Calculated properties

| formula | space group | case | method | remark | result | observed |
|---|---|---|---|---|---|---|
| B3 K1 S5 | P1, No. 1 | +2.4% uniaxial strain along [010], other dimensions held | GGA-PBEsol | - | E_strain 4.758 meV/atom; uniaxial stress (+ tensile, − compressive) 3.043 GPa | - |
| MoP | P-6m2 | +1.6% uniaxial strain along [1-100] | r²SCAN | without LO-TO splitting | ω_max(Γ) 408 1/cm | unstrained MoP (P-6m2): highest zone-centre phonon = 409 cm⁻¹ (single crystal, Raman at room temperature) |
| Cd1 Se7 Zn6 | R3m, No. 160 | - | GGA-PBEsol | without LO-TO splitting | ω_max(Γ) 241 1/cm | - |
| Al2 As1 In1 P2 | P3m1, No. 156 | +1.5% biaxial strain in the (10-10) plane | PET-MAD-S 1.6 (machine-learned potential) | - | V/N 23.4 Å³ per atom | - |
| Ag2 Au1 Ti1 | I4/mmm, No. 139 | - | optB88-vdW | doubtful: it includes the strain energy of another functional's geometry | ΔEf -0.04 eV atom⁻¹ | - |
| Au1 Cl2 Cu1 S4 | C2, No. 5 | - | vdW-DF3-opt2 | - | ΔEf -0.30 eV atom⁻¹ | - |
| Hf1 Pt1 Si1 | F-43m, No. 216 | - | GGA-PBEsol | - | lowest zone-centre optic mode frequency (negative when imaginary) 184.6 1/cm; ⟨ε∞⟩ 15.29; mean long-wavelength refractive index 3.910; linear birefringence (e-ray index minus o-ray index) 0.000 | - |
| MoAlOCl4 | C2/m | - | r²SCAN+rVV10 | - | ρ_calc 3.083 g/cc; average distance from each atom to its closest neighbor 2.165 Å; a-axis length 11.94 Å; lattice parameter b 3.754 Å; lattice parameter c 7.056 Å; cell angle beta (conventional cell) 107.0 deg | - |
| Ag2 Cu1 Zn1 | P4mm, No. 99 | on the lattice of Ir2CuZn | OFR2 | - | average DOS within approximately ±0.2 eV of the Fermi level 0.272 states/eV per atom | - |
| F2 Fe2 O1 Pb2 S2 | I4/mmm, No. 139 | at 4 GPa | GGA-PBEsol | - | average DOS within approximately ±0.2 eV of the Fermi level 0.560 states/eV per atom; maximum spin magnetic moment on a single atom 2.713 μB | - |
| NaGaH4 | F-43m | - | HISS | - | lowest zone-centre optic mode frequency (negative when imaginary) -402.9 1/cm | - |
| Ag2 Sc3 | P-3m1, No. 164 | - | r²SCAN | - | calculated band gap Eg 0.00 eV | - |
| ordered ZrSiTe0.5Se0.5 | P4mm, No. 99 | +2% biaxial strain in the (110) plane, other dimensions held | GGA-PBEsol | - | lowest zone-centre optic mode frequency (negative when imaginary) 85.60 1/cm | - |
| ordered FrKBr1.5Cl0.5 | Pm, No. 6 | - | HSE | - | V/N 42.9 Å³ per atom | - |
| ZnC4H4Se4 | C2, No. 5 | - | GGA-PBEsol | - | calculated band gap Eg 1.68 eV | - |
| ScTeBr | C2/m | - | LDA | - | electron effective mass m* 0.96 m0 | - |